[PBEsol] LaAuInGa2 in Imm2, (100) surface, 8.7 Å film: WF = 4.0 eV
[LDA] Sn7Ge2Si5 in Imm2, In dopant on a Sn site (site 6 of 7), 1 out of 14 (remark: doubtful: it includes the strain energy of another functional's geometry): substitutional energy = 0.2 eV
[HISS] stannite Cu2CdSnSe4 in I-42m, Cr dopant on a Sn site, 1 out of 4: calculated largest gap near E_F = 0.520 eV, calculated E_LUMO − E_HOMO = 0.520 eV, net spin magnetisation per cell = 2 μB, maximum atom-resolved spin moment = 3.092 μB [experiment: undoped Cu2CdSnSe4 (I-42m): band gap = 0.89 eV]
[MACE-MPA-0 (machine-learned potential)] TaMo2Si6 in C2/m: lowest optical-branch frequency at the BZ center (negative for an imaginary mode) = 148.5 1/cm
[rVV10] ordered PtS0.5Te1.5 in C2/m, 2D sheet, 1 layer thick: calculated band gap E_g = 0.4 eV
[HSE06] Ti6NiAl2 in P-62m: density of electronic states g(E) within roughly 0.4 eV on either side of the Fermi level = 0.710 states/eV per atom
[HSE06] Lu5Rh3 in P63/mcm, neutral Rh-on-Lu antisite (8-fold site), 32-atom cell, Rh-rich (remark: doubtful: it includes the strain energy of another functional's geometry): formation enthalpy = -1.9 eV
[SevenNet-0 (machine-learned potential)] MgHf2C in R-3m (remark: without LO-TO splitting): highest Γ-point phonon frequency = 509 1/cm
[r2SCAN] RbCaCl3 in I4/mcm, (100) surface, 14.7 Å film: VBM depth below vacuum = 7.4 eV
[r2SCAN] ZrReSe4 in P-1, neutral interstitial Se, 36-atom simulation cell: density of electronic states g(E) within roughly 0.4 eV on either side of the Fermi level = 0.377 states/eV per atom
[SOGGA] GeO2, (001) surface slab, thickness: approx. 10 Å: VBM depth below vacuum = 8.2 eV
[r2SCAN+rVV10] tetragonal TlS in I4/mcm, (100) slab, 11.5 Å thick: VBM depth below vacuum = 5.9 eV
[AM05] A15 V3Sn in Pm-3n, Pd substituting for Sn, 1 in 8 (remark: doubtful: it includes the strain energy of another functional's geometry): substitutional energy = 0.1 eV
[PBEsol] VW in Fd-3m, (111) slab, 14.1 Å thick: surface formation energy = 3.4 J/m^2
[PBEsol] Na3Mg2BiO6 in C2/m, neutral Mg vacancy, 36-atom cell, from the pure elements: formation enthalpy = 8.7 eV
[r2SCAN] Co2Al3Si in Fd-3m, Pd dopant on a Co site, 1 out of 8: substitutional energy = 0.4 eV